Calculated properties

| crystal | symmetry | system | method | remark | result | expt. |
|---|---|---|---|---|---|---|
| NbO8TiW2 | No. 47 | +1% [010] uniaxial strain | MACE-MPA-0 (machine-learned potential) | doubtful: it relaxed to a cell whose proportions differ from the given one's by over 8% | energy relative to the unstrained cell 0.947 meV/atom; uniaxial stress, positive in tension 2.508 GPa | - |
| Pb3SSe2 | C2/m | - | DFT (r2SCAN) | - | formation energy -0.68 eV/atom | - |
| Hf3Ni2Si3 | No. 63 | (001) biaxial strain, ε = +1% | DFT (LDA) | - | volume 14.8 Å³/atom | unstrained Hf3Ni2Si3 (Cmcm): volume = 15.35 Å³/atom (diffraction) |
| Au | - | (001) biaxial strain, ε = -2.25% | PET-OMat-S (machine-learned potential) | - | energy relative to the unstrained cell 0.935 meV/atom; mean in-plane stress, positive in tension -0.459 GPa | - |
| VZr | Pm-3m | +1.2% uniaxial strain along [001] | DFT-PBEsol | - | largest spin moment on one atom 1.650 μB; energy relative to the unstrained cell 0.642 meV/atom; uniaxial stress, positive in tension 1.016 GPa | - |
| NaLiTa2O6 | Amm2 | - | DFT-PBE | - | formation energy -2.64 eV/atom | - |
| Si3As4 | I-43d | - | PBE+D3(BJ) | - | density of states within about 0.4 eV of the Fermi level 0.290 states/eV per atom | - |
| Ni | - | - | PBE+rVV10L | - | elastic Debye temperature 493.5 K | Debye temperature = 375 K (coarse-grained) |
| Te | C2/m | - | DFT-PBEsol | - | volume 31.0 Å³/atom | Te (P3121): volume = 33.94 Å³/atom (diffraction) |
| CrCsP2Se7 | No. 5 | +1% [100] uniaxial strain | DFT (r2SCAN) | - | largest spin moment on one atom 2.990 μB | - |
| LaO | No. 225 | in the CeO lattice | DFT-PBEsol | - | mean Fermi velocity 7.962 10⁵ m/s; shear modulus (Hill average) 82.90 GPa; Young's modulus (Hill average) 221.1 GPa; elastic constant C11 451.0 GPa; elastic constant C12 107.0 GPa; elastic constant C44 48.42 GPa | - |
| Mo | No. 139 | - | DFT-PBE | - | volume 16.1 Å³/atom | Mo (Im-3m): volume = 15.58 Å³/atom (diffraction) |